Computed values

We ran optB88-vdW on rhombohedral As3Ga7P4 in R3m and found that its calculated band gap is 1.0 eV.

When monoclinic MoS6W in C2/m is calculated with revTPSS (remark: doubtful: it includes the strain energy of another functional's geometry), the energy of mixing from MoS3 and WS3 in the Imma structure is -1.740 meV/atom.

When tetragonal Mo5Nb2Ta in I4/mmm (-1.5% biaxial strain parallel to (001)) is calculated with r2SCAN (remark: without LO-TO splitting), the top optical phonon is 265 cm⁻¹.

We ran PET-OMat-S (machine-learned potential) on orthorhombic BIn3N3P in Amm2 and found that its volume is 15 Å³ per atom.

We ran HSE06 on rhombohedral BaSrTe2 in R-3m (uniaxial [11-20] strain of +3%) and found that its lowest optical phonon at the zone centre (negative if imaginary) is 74.28 cm⁻¹.

When tetragonal As2Ca2KRb in P4mm is calculated with HSE06, the calculated smallest direct gap is 2.216 eV.

We ran PET-OMAD-S (machine-learned potential) on ScAlO3 in R3c and found that its volume is 10 Å³ per atom. Measurements on ScAlO3 (Pnma) find a volume of 9.30 Å³/atom (293 K, diffraction).

When SiBr2Cl in C2/m (at 1.5 GPa) is calculated with HSE06+D3, the calculated smallest direct gap is 5.495 eV.

We ran optB88-vdW on tetragonal Ag2AuTi in I4/mmm and found that its calculated band gap is 0.0 eV.

We ran PET-OMAD-S (machine-learned potential) on orthorhombic CSi5Sn2 in Cmm2 (remark: without LO-TO splitting) and found that its top optical phonon is 582 cm⁻¹.

When tetragonal Cd3S4Sn in I-42m is calculated with PBEsol, the lowest optical phonon at the zone centre (negative if imaginary) is 41.15 cm⁻¹, the mean electronic relative permittivity is 7.082 and the long-wavelength refractive index (mean over directions) is 2.661.

When monoclinic PdTe5 in P2/m is calculated with HSE06, the volume is 29 Å³ per atom.

When Ti3S2Se4 in P-3m1 is calculated with r2SCAN, the density of states within about 0.2 eV of the Fermi level is 0.230 states/eV per atom.

We ran rev-vdW-DF2 on hexagonal Au5Hf in P-62m and found that its energy of formation is -0.3 eV per atom.

We ran PBEsol on rhombohedral CdHgTe5Zn3 in R3m and found that its mean electron mass is 0.04 electron masses.

When hexagonal BCaCu in P-6m2 is calculated with LDA, the energy of formation is 0.1 eV per atom.

We ran LAK on trigonal manganese ditelluride in P-3m1 and found that its net moment is 1.0 μB per atom.

We ran LDA on tetragonal Ni2P2Sr in I4/mmm (remark: doubtful: it relaxed to a cell whose proportions differ from the given one's by over 8%) and found that its energy of formation is -0.9 eV per atom.

When rhombohedral BiBr6CsNa2 in R3 (-2.4% biaxial strain parallel to (0001)) is calculated with PBEsol, the lowest optical phonon at the zone centre (negative if imaginary) is 29.87 cm⁻¹, the mean electronic relative permittivity is 3.558, the long-wavelength refractive index (mean over directions) is 1.886 and the birefringence (extraordinary less ordinary index) is -0.009.

We ran PBEsol on tetragonal Al2As3In2P in P-4m2 (+1% biaxial strain parallel to (110)) (remark: without LO-TO splitting) and found that its top optical phonon is 364 cm⁻¹.

We ran PBEsol on cubic C3Sc4 in I-43d (remark: without LO-TO splitting) and found that its top optical phonon is 591 cm⁻¹.

We ran HSE06 on cubic CuPdSnZr in F-43m and found that its density of states within about 0.2 eV of the Fermi level is 0.298 states/eV per atom, its mean Fermi velocity is 7.724 10⁵ m/s, its shear modulus (Hill average) is 37.98 GPa, its Young's modulus (Hill average) is 104.6 GPa, its elastic constant C11 is 161.7 GPa and its elastic constant C12 is 131.2 GPa.

We ran MACE-MPA-0 (machine-learned potential) on tetragonal Al2Co3Ga in P4/mmm and found that its volume is 12 Å³ per atom.

We ran rSCAN on rhombohedral F2KRb in R-3m (remark: doubtful: it includes the strain energy of another functional's geometry) and found that its energy of formation is -2.9 eV per atom.

When CsKAg2O4 in C2 (-2% biaxial strain in the (001) plane) is calculated with PBEsol, the energy relative to the unstrained cell is 2.292 meV/atom and the mean in-plane stress, positive in tension is -0.867 GPa.

When tetragonal AlHf4Ni in I422 is calculated with MACE-MPA-0 (machine-learned potential) (remark: without LO-TO splitting), the top optical phonon is 274 cm⁻¹.

When cinnabar-type mercury selenide is calculated with HSEsol, the calculated band gap is 1.4 eV. Experiment gives HgSe (F-43m) a band gap of 0.0 eV (zero-gap material).

We ran vdW-DF2 on Mg2SeTe in P4/mmm (remark: doubtful) and found that its hole mass (harmonic mean over directions) is 0.335 m_e.

When tetragonal Cd2Cl2F4LiTl in I4mm (external pressure of 1 GPa) is calculated with HSE06, the lowest optical phonon at the zone centre (negative if imaginary) is 13.51 cm⁻¹.

We ran PBEsol on monoclinic F7NbSr in P2_1/m and found that its volume is 13 Å³ per atom.

We ran PET-OMAD-S (machine-learned potential) on tetragonal NSnSr in P4/nmm and found that its elastic constant C44 is 40.50 GPa, its Poisson's ratio (Hill average) is 0.233, its longitudinal speed of sound in a polycrystal is 4.525 km/s, its transverse speed of sound in a polycrystal is 2.670 km/s and its elastic Debye temperature is 321.6 K.

When trigonal Al2Ge2O8Sr in P-3 is calculated with PBEsol, the mean electronic relative permittivity is 2.817, the long-wavelength refractive index (mean over directions) is 1.678 and the birefringence (extraordinary less ordinary index) is 0.001.